Q: What does r2SCAN0 give for Sc substituting for Ti in ZrTiO4 (space group I-4m2) (under -1% of biaxial strain in the (001) plane, 1 in 5)?
A: The computed widest gap near the Fermi level is 3.522 eV, the computed gap between filled and empty levels is 1.482 eV, the net spin moment of the cell is 1 μB and the largest spin moment on one atom is 0.260 μB.
In experiments on undoped ZrTiO4 (alloy, Pbcn), the band gap is 3.65 eV (diffuse reflectance at room temperature).

Task: estimate the PBEsol result for a neutral Ti vacancy in HfTiBN (space group R3m) (28-atom cell).
Answer: mean outward shift of the defect site's first shell of neighbours -0.355 Å and largest shift of a host atom 0.902 Å

Q: What does RPBE give for ilmenite NaSbO3?
A: The volume is 14.2 Å³/atom.
In experiments on NaSbO3 (R-3), the volume is 12.92 Å³/atom (diffraction).

Task: estimate the r²SCAN result for Cd8ZnHg3S2Se10 (space group P1).
Answer: mean electron mass 0.07 m_e

Q: What does r2SCAN+rVV10 give for a beta-NiAs2(001) slab (8.9 Å film)?
A: The work function is 5.01 eV.

Q: What does r²SCAN give for CrGe2Se3 (space group No. 71)?
A: The lattice constant a is 3.902 Å, the lattice constant b is 5.530 Å, the lattice constant c is 11.70 Å, the density is 5.713 g/cm³, the mean distance to the nearest neighbour is 2.713 Å and the mean distance from Se to its 6 nearest neighbours is 2.762 Å.

Q: What does LDA give for an AlCuNi(100) slab (space group No. 107) (4.4 Å film)?
A: The work function is 4.68 eV.

Task: estimate the r²SCAN result for Al3Cu (space group No. 12).
Answer: lattice constant a 9.039 Å, lattice constant b 2.771 Å and lattice constant c 4.783 Å

Task: estimate the r2SCAN+rVV10 result for HfSi7C8 (space group Pm).
Answer: computed widest gap near the Fermi level 2.186 eV and computed gap between filled and empty levels 2.186 eV

Task: estimate the r²SCAN result for the (0001) surface of Au2InGa2 (space group P63/mmc) (6.4 Å film).
Answer: surface energy 0.73 J/m2

Q: What does PBE give for an ultrathin sheet of ordered HfTe1.5S1.5 (under +1% of biaxial strain in its plane) (remark: doubtful)?
A: The work function is 4.41 eV.

Q: What does SevenNet-0 (machine-learned potential) give for an InCuO2(11-20) slab (space group No. 160) (3.4 Å film)?
A: The surface energy is 0.45 J/m2.

Task: estimate the r²SCAN result for PdTeSe (space group No. 156).
Answer: volume 22.5 Å³/atom

Task: estimate the PBE+D3(BJ) result for a sheet of BiSbTe3 (space group R3m) (3 layers) (remark: doubtful).
Answer: electron affinity 4.45 eV

Task: estimate the r²SCAN result for an oxygen atom occupying a nitrogen lattice site in CaN2 (space group No. 139) (1 in 16).
Answer: substitution energy -1.65 eV

Q: What does PET-MAD-S 1.6 (machine-learned potential) give for the neutral antimony vacancy (site 6 of 6) in Al5GaSb6 (space group No. 6) (24-atom cell, from the pure elements)?
A: The defect formation energy is 3.84 eV.

Task: estimate the r²SCAN result for a ZrGeTe4(110) slab (space group No. 36) (11.5 Å film).
Answer: ionization energy 4.89 eV

Q: What does RPBE give for VNbO4 (space group Imm2)?
A: The net moment is 0.33 μB/atom.

Task: estimate the PBE result for an ultrathin sheet of As2SeS2.
Answer: ionization energy 5.70 eV

Q: What does HSE06@PBE give for Ga3AlP2As2 (space group Cm)?
A: The computed band gap is 1.91 eV.

Q: What does r²SCAN give for a WZrC2(11-20) slab (space group No. 187) (9.1 Å film)?
A: The work function is 3.39 eV.

Task: estimate the PBEsol result for the (100) facet of TiO2(B) (space group No. 12) (11.6 Å film).
Answer: surface energy 1.52 J/m2
Experiment gives TiO2 (rutile, P42/mnm) a mean surface energy of 2.2 J/m² (calorimetry).

Q: What does SevenNet-0+D3(BJ) (machine-learned potential) give for H3OF (space group Pnma)?
A: The volume is 8.0 Å³/atom.
Experimentally, it has a volume of 8.03 Å³/atom (diffraction).

Task: estimate the PBE result for a silver atom occupying a magnesium lattice site (site 3 of 3) in ordered Mg0.5Zn0.5O (space group No. 156) (16.7% Ag).
Answer: net spin moment of the cell 0.998 μB and largest spin moment on one atom 0.480 μB

Task: estimate the PBEsol result for a neutral arsenic antisite on the antimony site (site 1 of 2) in Ga5PAs2Sb2 (space group No. 8) (30-atom cell).
Answer: mean outward shift of the defect site's first shell of neighbours -0.142 Å and largest shift of a host atom 0.148 Å

Q: What does PBE give for NaLiC2 (space group Imm2)?
A: The density is 1.444 g/cm³, the mean distance to the nearest neighbour is 1.822 Å, the mean distance from Li to its 7 nearest neighbours is 2.630 Å and the mean distance from Na to its 7 nearest neighbours is 2.579 Å.

Q: What does r²SCAN give for an α-LiBO2(010) slab (10.9 Å film)?
A: The mean distance to the nearest neighbour is 1.486 Å, the distance between the film's outermost nuclei is 8.959 Å and the shortest distance between two atoms is 1.314 Å.

Task: estimate the HSE06@PBE result for the (010) surface of Ga3PAs2 (space group Imm2) (11.8 Å film).
Answer: ionization energy 5.36 eV

Task: estimate the WC result for the neutral silicon vacancy in SiC (space group No. 44) (under -3% of biaxial strain in the (110) plane, 32-atom cell, C-rich) (remark: doubtful: it includes the strain energy of another functional's geometry).
Answer: defect formation energy 7.56 eV

Q: What does LDA give for a β-MoB(001) slab (space group No. 63) (9.2 Å film)?
A: The density of states within about 0.2 eV of the Fermi level is 0.640 states/eV per atom.

Task: estimate the LDA result for a NiPdGeSi(010) slab (space group No. 26) (5.9 Å film).
Answer: density of states within about 0.2 eV of the Fermi level 0.540 states/eV per atom

Q: What does PBE+D3(BJ) give for an ultrathin sheet of SbGaSe2Te (space group No. 160) (2 layers)?
A: The mean distance to the nearest neighbour is 2.763 Å, the height between the outermost atoms is 16.04 Å and the mean spacing of the layers is 9.428 Å.